At the DFT-PBEsol level, AgH2N (space group I-4) (at 2 GPa) shows a mean atomic volume of 9.9 Å3/atom. According to PET-OMat-S (machine-learned potential), CePd₂Si₂ (space group I4/mmm) has a mean atomic volume of 17.7 Å3/atom. At the DFT-PBE level, Ta₅Al₂C₃ (space group R3̄m) (-1% biaxial strain in the (0001) plane) shows a mean atomic volume of 13.6 Å3/atom. As measured, unstrained Rh5B4 (P63/mmc) has a volume of 10.72 Å³/atom (diffraction). According to DFT-PBEsol, Rh₅B₄ (space group P6₃/mmc) (+1% uniaxial strain along [11-20]) has a mean atomic volume of 10.6 Å3/atom.